Calculated properties

SnPbS$_4$ in #82
functional: PBE0@PBE
calculated min. direct gap: 2.379 eV

LuBiAl$_2$O$_6$ in #123
functional: MACE-MPA-0 (machine-learned potential)
remark: without LO-TO splitting
maximum zone-center phonon frequency (no LO-TO splitting): 762 cm^-1

CdZnV$_2$S$_7$ in #5
functional: PBE
remark: doubtful
hole eff. mass (directional harmonic avg.): 1.086 mₑ

RbThCuS$_3$ in #63
functional: SevenNet-0 (machine-learned potential)
incompressibility: 28 GPa

Ti$_2$SiGe in #187, -1% biaxial strain in the (11-20) plane
functional: PBEsol
perpendicular strain ε$_⊥$ along the (11$\bar{2}$0) normal: 1.595 %

anti-Ruddlesden-Popper Ba$_4$Sb$_2$O, +1.5% uniaxial strain along [110]
functional: PBE
mean atomic volume: 37.0 Å3/atom
lab value: unstrained Ba4Sb2O (I4/mmm): volume = 33.55 Å³/atom (diffraction)

Mn$_2$Co$_3$Ni$_3$ in #115, +2% uniaxial strain along [001], other dimensions held
functional: PBEsol
magnetic moment: 1.26 μB per atom

SbTiNbO$_6$ in #2, +1% biaxial strain in the (001) plane
functional: r2SCAN
calculated VBM–CBM gap: 2.54 eV

TiZrNTe2, sheet, +1.5% biaxial strain in its plane
functional: PBEsol
N(E) within ~0.2 eV of E$_F$: 0.386 states/eV per atom
strain energy: 6.180 meV per atom
mean normal membrane stress (tension positive): 3.336 N/m

AlPb$_2$NbO$_6$ in #38, Amm2 order with 67% unlike pairs
functional: PBE
formation energy per atom: -2.11 eV atom⁻¹

Pb7S4Se3 in R-3m
functional: PBE
G$_{Hill}$: 30.03 GPa
E$_{VRH}$: 75.19 GPa
C11: 88.26 GPa
C12: 26.20 GPa
C13: 37.12 GPa

Sn$_2$Ge$_2$SeTe$_3$ in #8
functional: AM05
remark: doubtful: it includes the strain energy of another functional's geometry
formation energy per atom: -0.23 eV atom⁻¹